Computed values

formula & symmetry & system & functional & volume [Å3/atom] & experimental value \\
\hline
TiO2-II & Pbcn & - & GFN1-xTB (tight binding) & 9.2 & TiO2 (P42/mnm): volume 10.41 Å³/atom (diffraction) \\
Zn3S2Se & P3m1 & biaxial ε_∥ = +4.5%, (0001) plane & DFT (PBE) & 22.7 & - \\
ZnS & P6_3mc & under 12 GPa & DFT (PBEsol) & 17.1 & ZnS (4-layer polytype, P63mc) at ambient pressure: volume 19.81 Å³/atom (diffraction) \\
ZnCdSSe & Pm & +1% uniaxial strain along [010] & DFT (r2SCAN) & 24.1 & - \\
WSiGe & P3_212 & -1.5% [0001] uniaxial strain & DFT (r2SCAN) & 14.1 & - \\
K2BiNbO6 & Fm-3m & under 2 GPa & PET-OMat-S (machine-learned potential) & 14.1 & - \\
ordered YGa0.5In0.5N2 & R3m & - & MACE-MPA-0+D3(BJ) (machine-learned potential) & 12.8 & - \\
PtAgCuAl & Pmmm & -1.6% [010] uniaxial strain & optB88-vdW & 14.8 & - \\
NiRu & P4/mmm & - & DFT (PBE) & 12.4 & - \\
FeGa2 & P4/mmm & - & DFT (PBE) & 14.8 & - \\
VAl3O6 & R3 & -2% biaxial strain in the (0001) plane & PET-OMat-S (machine-learned potential) & 9.0 & - \\
Mn7FeNi8 & Fmmm & - & DFT (PBE) & 12.3 & - \\
rock-salt TaC & - & -3% [111] uniaxial strain & DFT (PBEsol) & 10.8 & unstrained TaC (Fm-3m): volume 11.04 Å³/atom (diffraction) \\
HgPbO3 & R32 & - & DFT (PBE) & 15.3 & - \\
TiNbGe4 & F222 & at 20 GPa & DFT (PBE) & 14.6 & - \\
HfNbN2 & Ama2 & - & PET-MAD-S 1.6 (machine-learned potential) & 11.1 & - \\
O3-NaCoO2 & R-3m & - & MACE-MPA-0 (machine-learned potential) & 10.0 & - \\
h-MgO & P6_3/mmc & - & rigid-ion Morse (force field) & 11.3 & MgO (Fm-3m): volume 9.34 Å³/atom (300 K, diffraction) \\
Ti3IrSi4 & Pm & biaxial ε_∥ = -0.8%, (001) plane & PET-OMat-S (machine-learned potential) & 14.4 & - \\
MoNi3Ge2Si2 & Pm & - & MACE-MPA-0 (machine-learned potential) & 13.6 & - \\
ordered In0.5Ga0.25Al0.25N & P3m1 & - & SevenNet-l3i5 (machine-learned potential) & 13.6 & - \\
K2O6BrCl & Cm & - & DFT (PBE) & 17.3 & - \\
FeOCl-type ZrNBr & - & biaxial ε_∥ = -1.6%, (001) plane & r²SCAN+D3(BJ) & 21.1 & unstrained ZrNBr (Pmmn): volume 21.37 Å³/atom (diffraction) \\
Ni3Cu4 & C2/m & +1% [010] uniaxial strain & DFT (PBEsol) & 11.0 & - \\